rhombohedral MgCd2Hg2S5 [R3m], at 6 gigapascals | HSE06 | calculated band gap: 1.59 eV
monoclinic Sc4AlSiNO8 [P21/c], lattice parameters set to Y4AlSiNO8 values | r2SCANh | calculated band gap: 4.87 eV
monoclinic RbOsOBr4 [C2/m] | TASK | calculated band gap: 0.00 eV
trigonal Mg3Cd3S4Se2 [P3m1], +3% biaxial strain parallel to (0001) | PBEsol+D3 | calculated band gap: 1.48 eV
trigonal ScAl6BSb8 [P3m1] | optB88-vdW | calculated band gap: 0.00 eV
triclinic MgGa2SSe3 [P1], uniaxial ε_[001] = +2%, ε⊥ = 0 | HSE06 | calculated band gap: 2.98 eV
hexagonal CaO [P63/mmc] | HSE06 | calculated band gap: 4.83 eV; vs observed: CaO (Fm-3m): optical gap 6.9 eV (at an unstated temperature)
monoclinic CCl3F3Ge [C2/m], +2% uniaxial strain parallel to [100] | DD-r2SCANH | calculated band gap: 9.34 eV
cubic NbVBr6 [Fm-3m], at 3 gigapascals | TM | calculated band gap: 0.00 eV
ScPdSn [P-62m], -2% uniaxial strain along [0001] | r²SCAN | calculated band gap: 0.00 eV
GdVO4 [I41/amd] | DD-RSH-CAM | calculated band gap: 5.82 eV
Pd2Ge2TeSe [P21] | HSE06 | calculated band gap: 0.00 eV
MgCu2SiSSe3 [Cm], Cm order with 67% unlike pairs | r²SCAN | calculated band gap: 1.46 eV
tetragonal Ti2ZnGa [P4/mmm], +3.6% biaxial strain parallel to (001) | r²SCAN | calculated band gap: 0.00 eV
orthorhombic CdSn2S3 [Cmmm] | HSE06 | calculated band gap: 0.00 eV
tetragonal Al4P3Bi [I-42m], lattice parameters set to Ga4P3Bi values | HSE06 | calculated band gap: 1.37 eV
ZrS [P4/nmm], +2% uniaxial strain along [100] | HSE06 | calculated band gap: 0.00 eV; vs observed: unstrained ZrS (NaCl type, Fm-3m): band gap 0 eV (a metal, no gap)
tetragonal Ti2RuNiAs2 [I-42d] | HSE06 | calculated band gap: 0.89 eV
rhombohedral PdPt2Si4 [R-3m], -2.4% biaxial strain parallel to (0001) | HSE06 | calculated band gap: 0.00 eV
tetragonal OsAl2B2 [P4/mbm], lattice parameters set to FeAl2B2 values | HSE06 | calculated band gap: 0.00 eV
monoclinic C12H32N2Se9 [C2] | HSE06+D3(BJ) | calculated band gap: 2.57 eV
18R-SnSe2 [R-3m] | r2SCAN+D3(BJ) | calculated band gap: 0.91 eV; vs observed: SnSe2 (P-3m1): band gap 1.03 eV (n-type)
CdS [P42/mnm] | DD-r2SCANH | calculated band gap: 2.73 eV; vs observed: CdS (P63mc): band gap 2.58 eV (at 1.3 K)
ZrSeTe [I212121], -0.5% uniaxial strain along [010] | HSE06 | calculated band gap: 1.72 eV